Calculated properties

PBEsol run on Mg2Cd2CaZnS6 (space group Cm) finished: static dielectric constant ε0 = 8.1
PBEsol run on Sn2GeSiO8 (space group Cmmm), -2.4% uniaxial strain along [001] finished: static dielectric constant ε0 = 12.8
PBEsol run on orthorhombic perovskite NbRbO₃, -4.5% biaxial strain in the (001) plane finished: static dielectric constant ε0 = 18.8; vs observed: unstrained NbRbO3 (Amm2): static permittivity = 76 (powder, 200 K, dielectric measurement)
PBE run on Cs2BrI (space group P4/mmm), -1.5% biaxial strain in the (001) plane, other dimensions held finished: static dielectric constant ε0 = 8.8
r²SCAN run on w-BN (space group P6₃mc), -1.5% uniaxial strain along [0001] finished: static dielectric constant ε0 = 6.8; vs observed: unstrained BN (cubic): static permittivity = 7.1 (polycrystal, 298 K, hot-pressed compact of crystallites, infrared reflectivity oscillator analysis)
PBEsol run on LaMg₂SbO₆ (space group R3̄) finished: static dielectric constant ε0 = 15.5
PBEsol run on YSc2InN4 (space group I-4m2), +0.75% biaxial strain in the (001) plane (remark: doubtful) finished: static dielectric constant ε0 = 94.7
PBEsol run on Be₄CdSSe₄ (space group Imm2) finished: static dielectric constant ε0 = 8.7
r²SCAN run on LiCuS (space group P63/mmc) finished: static dielectric constant ε0 = 37.5
PBEsol run on FeSrBaH₆ (space group F4̄3m), on the lattice of BaCaFeH6 (remark: doubtful) finished: static dielectric constant ε0 = 10.9
PBE run on GaAlP2 (space group P3m1) finished: static dielectric constant ε0 = 11.6
PBE run on MgSnN2 (space group P-4m2) (remark: doubtful) finished: static dielectric constant ε0 = 11.4